Formula; Symmetry; Case; Functional; Result; expt.
MgV2O6; No. 38; -; HSE06; "computed largest energy gap near the Fermi level 3.662 eV; computed E_gap (HOMO-LUMO) 3.662 eV"; -
KLaHf2O6; No. 121; -; HSE06; "computed largest energy gap near the Fermi level 5.750 eV; computed E_gap (HOMO-LUMO) 5.750 eV"; -
Al5P2As3; No. 160; O_{i}⁰ center, simulation box of 40 atoms; PBE+D3; "computed largest energy gap near the Fermi level 1.263 eV; computed E_gap (HOMO-LUMO) 1.263 eV"; -
bismutocolumbite (BiNbO4); -; Cl_{O} center (2-fold site), 1 out of 32; HSE06; "computed largest energy gap near the Fermi level 3.272 eV; computed E_gap (HOMO-LUMO) 0.799 eV; total magnetic moment per cell 1 μB; largest on-site spin moment 0.218 μB"; undoped BiNbO4 (Pnna): band gap 3.08 eV (powder, diffuse reflectance)
CrFeO3; No. 148; -; HSE06; "computed largest energy gap near the Fermi level 2.775 eV; computed E_gap (HOMO-LUMO) 2.775 eV; largest on-site spin moment 3.934 μB"; CrFeO3 (alloy, R-3c): band gap 1.67 eV (diffuse reflectance at room temperature)
Mo3SSe4Te; No. 8; Sb_{Se} center (site 1 of 4), 1 out of 12; PBE+D3(BJ); "computed largest energy gap near the Fermi level 0.522 eV; computed E_gap (HOMO-LUMO) 0.000 eV"; -
SnSiO4; No. 82; Sb_{Si} center, 1 out of 5; LDA; "computed largest energy gap near the Fermi level 2.224 eV; computed E_gap (HOMO-LUMO) 0.000 eV"; -
GaS; -; v_{Ga}⁰ center in a sheet, simulation box of 36 atoms; PBE+D3(BJ); "computed largest energy gap near the Fermi level 1.660 eV; computed E_gap (HOMO-LUMO) 0.000 eV"; -
Sr2ZrTiO6; No. 87; Zr_{Sr}⁰ center, simulation box of 40 atoms; r²SCAN; "computed largest energy gap near the Fermi level 3.203 eV; computed E_gap (HOMO-LUMO) 0.049 eV"; -
rock salt PbTe; -; v_{Pb}⁰ center, simulation box of 32 atoms; GGA-PBE; "computed largest energy gap near the Fermi level 0.673 eV; computed E_gap (HOMO-LUMO) 0.000 eV"; undoped PbTe (Fm-3m): band gap 0.3 eV (approximate)
Zn6S5Se; No. 156; Cl_{S} center (site 3 of 5), 1 out of 20; GGA-PBEsol; "computed largest energy gap near the Fermi level 1.469 eV; computed E_gap (HOMO-LUMO) 0.000 eV"; -
ScAlN2; No. 8; -; mBJ; "computed largest energy gap near the Fermi level 1.770 eV; computed E_gap (HOMO-LUMO) 1.770 eV"; -
YNbO4; No. 13; -; HSE03; "computed largest energy gap near the Fermi level 4.622 eV; computed E_gap (HOMO-LUMO) 4.622 eV"; YNbO4 (monoclinic fergusonite, C2/c): band gap 4.55 eV (powder, UV-vis diffuse reflectance)
Al6As5Sb; No. 156; -; PBE+D3(BJ); "computed largest energy gap near the Fermi level 0.694 eV; computed E_gap (HOMO-LUMO) 0.694 eV"; -
InGaMgO4; No. 160; -; HSE06@PBE; "computed largest energy gap near the Fermi level 3.666 eV; computed E_gap (HOMO-LUMO) 3.666 eV"; -
3C-SiC; No. 216; Bi_{Si} center, 1 out of 16; PBE+D3(BJ); "computed largest energy gap near the Fermi level 1.388 eV; computed E_gap (HOMO-LUMO) 0.000 eV"; undoped SiC (3C, F-43m): band gap 2.36 eV (298 K)